{"formula": "Li", "sg": "Im-3m", "case": "at 2 GPa", "xc": "PBEsol", "elastic constant C44 [GPa]": 11.77, "VRH Poisson's ratio": 0.401, "observed": "Li (A2, Im-3m) at ambient pressure: C44 = 8.8 GPa (single crystal, 298 K, adiabatic); Li (Im-3m) at ambient pressure: Poisson's ratio = 0.35 (298 K, Hill average of elastic constants measured by nanoindentation)"}
{"formula": "scandium monoselenide (ScSe)", "sg": "No. 225", "case": "fixed ScS cell", "xc": "PBEsol", "elastic constant C44 [GPa]": 25.48, "Drude plasma energy ħω_p averaged over directions [eV]": 6.818, "orientationally averaged ρλ figure of merit [10⁻¹⁶ Ω m²]": 8.712, "VRH Poisson's ratio": 0.326}
{"formula": "4H-gold", "sg": "No. 194", "xc": "PET-OMAD-S (machine-learned potential)", "elastic constant C44 [GPa]": 17.99, "VRH Poisson's ratio": 0.436, "polycrystalline longitudinal sound velocity [km s⁻¹]": 3.144, "isotropic aggregate VS [km s⁻¹]": 1.061, "Debye temperature (elastic) [K]": 139.9, "observed": "Au (fcc, Fm-3m): Debye temperature = 165 K (0 K, calorimetric); Au (phase not stated): Poisson's ratio = 0.42 (form not known), longitudinal speed of sound = 3.24 km/s (plate (bulk) velocity), transverse speed of sound = 1.2 km/s (hard drawn, isotropic)"}
{"formula": "tetragonal caesium superoxide", "xc": "PBEsol", "elastic constant C44 [GPa]": -0.92}
{"formula": "TaMo2", "sg": "No. 139", "case": "fixed WMo2 cell", "xc": "PET-OMAD-S (machine-learned potential)", "elastic constant C44 [GPa]": 80.91, "VRH Poisson's ratio": 0.345, "polycrystalline longitudinal sound velocity [km s⁻¹]": 5.420, "isotropic aggregate VS [km s⁻¹]": 2.635, "Debye temperature (elastic) [K]": 353.9}
{"formula": "LuCo3B2", "sg": "P6/mmm", "xc": "PET-OMAD-S (machine-learned potential)", "elastic constant C44 [GPa]": 120.7, "highest Γ-point phonon frequency of the simulation cell [cm^-1]": 698.1, "VRH Poisson's ratio": 0.273, "polycrystalline longitudinal sound velocity [km s⁻¹]": 6.083, "isotropic aggregate VS [km s⁻¹]": 3.397, "Debye temperature (elastic) [K]": 518.6, "observed": "Debye temperature = 476 K (calorimetric, specific heat)"}
{"formula": "aluminium (Al)", "xc": "LDA", "elastic constant C44 [GPa]": 37.59, "VRH Poisson's ratio": 0.322, "polycrystalline longitudinal sound velocity [km s⁻¹]": 6.774, "isotropic aggregate VS [km s⁻¹]": 3.470, "Debye temperature (elastic) [K]": 461.2, "observed": "C44 = 28.5 GPa (fcc), Poisson's ratio = 0.334, longitudinal speed of sound = 6.42 km/s (298 K), transverse speed of sound = 3.1 km/s (273 K), Debye temperature = 394 K (fcc, mean value)"}
{"formula": "TiCuAl2", "sg": "No. 187", "xc": "PET-MAD-S 1.6 (machine-learned potential)", "elastic constant C44 [GPa]": 82.74, "VRH Poisson's ratio": 0.260, "polycrystalline longitudinal sound velocity [km s⁻¹]": 6.154, "isotropic aggregate VS [km s⁻¹]": 3.507, "Debye temperature (elastic) [K]": 473.6}